DFT results

When rhombohedral Lu2CCl2 (R-3m, rhombohedral) (at p = 1.5 GPa) is calculated with rVV10, the volume per atom is 19.8 Å³/atom.

We ran HSEsol on trigonal NiPtBi2 (P-3m1, trigonal) and found that its volume per atom is 20.2 Å³/atom.

Measurements on CoB (Pnma) find a volume of 7.86 Å³/atom (diffraction). We ran DFT-LDA on hexagonal cobalt monoboride (P63/mmc, hexagonal) and found that its volume per atom is 7.8 Å³/atom.

We ran rVV10 on rhombohedral BiSc3Te6 (R3m, rhombohedral) and found that its volume per atom is 32.0 Å³/atom.

As measured, Na3SbS4 (P-421c) has a volume of 23.39 Å³/atom (diffraction). When cubic sodium tetrathioantimonate (P-43m, cubic) is calculated with r2SCAN meta-GGA, the volume per atom is 28.6 Å³/atom.

When triclinic V2Al2Zn (P-1, triclinic) is calculated with r2SCAN meta-GGA, the volume per atom is 14.2 Å³/atom.

We ran DFT (PBEsol) on cubic Zn6In2N (Fm-3m, cubic) and found that its volume per atom is 15.4 Å³/atom.

We ran SevenNet-l3i5 (machine-learned potential) on rhombohedral Hf2Ti3Rh (R-3m, rhombohedral) and found that its volume per atom is 18.2 Å³/atom.

When Sc3AlN4 (Cmmm) is calculated with PET-OMat-S (machine-learned potential), the volume per atom is 10.8 Å³/atom.

When monoclinic PtPdTe3S (Cm, monoclinic) is calculated with r2SCAN+D3(BJ), the volume per atom is 22.5 Å³/atom.

Experimentally, MoS2 (R3m) at ambient pressure has a volume of 17.61 Å³/atom (diffraction). When rhombohedral moly disulfide (at p = 2 GPa) is calculated with DFT-LDA, the volume per atom is 16.3 Å³/atom.

We ran DFT (PBEsol) on CrB-type YCo and found that its volume per atom is 19.6 Å³/atom.

We ran PET-MAD-S 1.6 (machine-learned potential) on tetragonal AgCuZnGeS4 (I-4, tetragonal) and found that its volume per atom is 20.0 Å³/atom.

In experiments on CrP (Pnma), the volume is 12.47 Å³/atom (diffraction). We ran SCAN+rVV10 on orthorhombic chromium(III) phosphide (Cmcm, orthorhombic) and found that its volume per atom is 11.6 Å³/atom.

Measurements on AlAs (F-43m) find a volume of 22.67 Å³/atom (diffraction). When B1 aluminium arsenide is calculated with r2SCAN+D3(BJ), the volume per atom is 17.9 Å³/atom.

We ran MACE-MPA-0 (machine-learned potential) on tetragonal W4AlC (I422, tetragonal) and found that its volume per atom is 13.6 Å³/atom.